ordered Ge0.875Si0.125 [P1, #1], Mn-for-Si substitution, site fraction 1/4
functional: r2SCAN
remark: doubtful: the moment doesn't fit the electron count, so bands are partly filled on this k-mesh
net μ_spin per cell: 3.227 μ_B
largest local spin magnetic moment μ_spin: 3.753 μ_B

germanium selenide [R-3m, #166], isolated sheet, thickness of 4 layers
functional: WC
ionization energy: 4.47 eV
expt.: GeSe (orthorhombic (GeS-type, Pnma)): ionisation energy 5.47 eV (photoemission)

Fe5Co [P-1, #2]
functional: r2SCAN
polycrystalline longitudinal sound velocity: 6.121 km s⁻¹
shear sound speed (polycrystalline): 3.294 km s⁻¹
ΘD (elastic): 484.4 K

LaPdGaAl2 [Imm2, #44], (100) surface plane, d_slab = 8.6 Å
functional: PBEsol
surface energy γ: 1.34 J m-2

3R-copper indium oxide
functional: LDA
calculated largest gap near EF: 0.403 eV
calculated gap between the highest occupied and lowest unoccupied levels: 0.403 eV

BaPtAs2O8 [C2/m], neutral O vacancy (site 3 of 3), 36-atom cell, from the pure elements
functional: r²SCAN+D3(BJ)
formation energy E_f: 2.43 eV

Fe5CoNi4 [P4/m, #83], (101) surface plane, d_slab = 8.9 Å
functional: r2SCAN
E_vac − EF: 4.09 eV

Cr4CuTe8 [F-43m, #216]
functional: r2SCAN
DOS within ~0.4 eV of EF: 0.365 states/eV per atom
spin polarization P close to the Fermi level: 18.93 %
largest local spin magnetic moment μ_spin: 3.167 μ_B

Ge6SSeTe4 [P1], neutral Ge vacancy (next to 1 S and 5 Te), 24-atom cell
functional: r2SCAN
average outward displacement of the defect's nearest neighbors: 0.002 Å
displacement d_max of the most displaced host atom: 0.615 Å

Ba2AuGa3Al4 [P-4m2], neutral Al-on-Ga antisite (4-fold site), 30-atom cell
functional: HISS
DOS within ~0.4 eV of EF: 0.282 states/eV per atom

V3Ru2Fe2 [R-3m], (0001) surface, 17.7 Å film
functional: PBEsol
net magnetization: 0.33 μB per atom

NbCo4Al [F-43m, #216], Ta-for-Nb substitution, site fraction 1/4
functional: PBEsol
remark: doubtful
net μ_spin per cell: 4.091 μ_B